Simulation summary

hexagonal CuS by OFR2 -> volume 16.6 Å³ per atom [experiment: volume 16.82 Å³/atom (55 K, diffraction)]
Na2ZnGe2Se6 in I4/mcm, geometry optimized at the r²SCAN+rVV10 level by HSE06 with spin-orbit coupling -> calculated smallest direct gap 2.38 eV
empressite (AgTe) by r2SCAN -> lattice constant a 20.059 Å, b-axis lattice constant 8.972 Å, c-axis length 4.766 Å [experiment: a = 20.1, b = 8.882, c = 4.614 Å (diffraction, on the paper's own axes)]
sillenite Bi12SiO20 by SCAN -> bulk modulus B 69 GPa [experiment: bulk modulus 63 GPa (powder, synchrotron X-ray diffraction under pressure)]
HfAu3 in Pmmn by OFR2 -> volume 17.6 Å³ per atom
α-AgGaO2 in R-3m by RPBE -> ΔE_f -1.09 eV/atom
ZnAl2O4 spinel by r²SCAN0 -> lattice constant a 8.029 Å [experiment: a = 8.085 Å (gahnite, spinel, 299 K, X-ray diffraction)]
monoclinic MoO2 by B3LYP -> spin contribution to the Mo magnetic moment 0.49 Bohr magnetons
NiB in Cmcm by vdW-DF3-opt2 -> volume 8.0 Å³ per atom [experiment: volume 8.02 Å³/atom (diffraction)]
rhombohedral Sb2Te3 in R-3m by HSE06, corrected for spin-orbit coupling -> ΔE_f -0.11 eV/atom [experiment: formation enthalpy -57 kJ/mol (trigonal)]
scacchite (MnCl2) in R-3m by r2SCAN -> volume 23.8 Å³ per atom
Ba2In2Se5 in Pbca by r2SCAN -> lattice constant a 12.372 Å, b-axis lattice constant 13.794 Å [experiment: a = 12.225, b = 13.657, c = 13.182 Å (diffraction, on the paper's own axes)]
wurtzite CdSe in P63mc, geometry optimized at the r²SCAN+rVV10 level by QSGW with the vertex -> calculated smallest direct gap 2.05 eV [experiment: band gap 1.75 eV (hexagonal)]
Ca3Ga3TaSi2O14 in P321 by rVV10 -> ΔE_f -2.80 eV/atom
K3GdF6 in P21/c by optB86b-vdW -> magnetization M 0.70 Bohr magnetons per atom
K2Si2O5 in Cc by revPBE+D3 -> ΔE_f -2.51 eV/atom [experiment: formation enthalpy -2508.7 kJ/mol (monoclinic, 298 K)]
Sr2SnS3F2 in Pnma by optB86b-vdW -> ΔE_f -2.32 eV/atom
orthorhombic CuTe by MS2 -> lattice constant a 3.182 Å, b-axis lattice constant 3.933 Å, c-axis length 7.245 Å [experiment: a = 3.15 Å (powder X-ray diffraction, on the paper's own axes)]
BaZnF4 in Cmc21 by r²SCAN0 -> calculated smallest direct gap 8.42 eV
monoclinic KClO3 in P21/m by BEEF-vdW -> lattice constant a 4.808 Å, b-axis lattice constant 5.731 Å, c-axis length 7.361 Å, interaxial angle β 110.16 ° [experiment: a = 4.657, b = 5.591, c = 7.099 Å (single crystal, single-crystal X-ray diffraction, on the paper's own axes)]
cubic BaSnO3 in Pm-3m by vdW-DF3-opt2 -> lattice constant a 4.141 Å [experiment: a = 4.101 Å (cubic perovskite, powder, X-ray diffraction)]
D022 VAl3 in I4/mmm by MACE-MPA-0 (a learned potential that was trained on PBE), at its own relaxed structure and not DFT's -> volume 14.2 Å³ per atom
Bi2O2Se in I4/mmm by BLYP -> lattice constant a 3.990 Å, c-axis length 12.757 Å [experiment: a = 3.891, c = 12.213 Å (diffraction)]
ZnCo2O4 in Fd-3m by optB86b-vdW -> volume 9.5 Å³ per atom
cubic SrCl2 by optB86b-vdW (remark: without LO-TO splitting) -> highest phonon wavenumber at q = 0 (without LO–TO splitting) 185 cm-1
Sr-åkermanite (Sr2MgSi2O7) in P-421m by vdW-DF-cx -> volume 13.8 Å³ per atom [experiment: volume 13.81 Å³/atom (293 K, diffraction)]
trigonal Cs3Sb2Cl9 in P321 by rev-vdW-DF2 -> ΔE_f -1.60 eV/atom
rock salt LiCl in Fm-3m by vdW-DF3-opt2 -> lattice constant a 5.077 Å [experiment: a = 5.13 Å (rock-salt (B1), 298 K)]
Hf2Au in I4/mmm by optB86b-vdW -> lattice constant a 3.224 Å, c-axis length 11.586 Å [experiment: a = 3.231, c = 11.606 Å (X-ray powder diffraction)]
WAl4 in Cm by PBEsol -> lattice constant a 5.243 Å, b-axis lattice constant 17.684 Å, c-axis length 5.203 Å, interaxial angle β 99.91 °
phenakite-type Li2BeF4 by r²SCAN+rVV10 -> lattice constant a 13.199 Å, c-axis length 8.824 Å [experiment: a = 13.29, c = 8.91 Å (Be2SiO4 type, single crystal, hexagonal cell, single-crystal X-ray diffraction)]
BaSn5 in P6/mmm by optB86b-vdW -> longitudinal acoustic velocity (v_L) 3.04 km/s, shear sound velocity 1.59 km/s, Debye temperature 168 K [experiment: Debye temperature 182.5 K (hexagonal, AlB2-derived variant, single crystal, calorimetric, relaxation heat capacity)]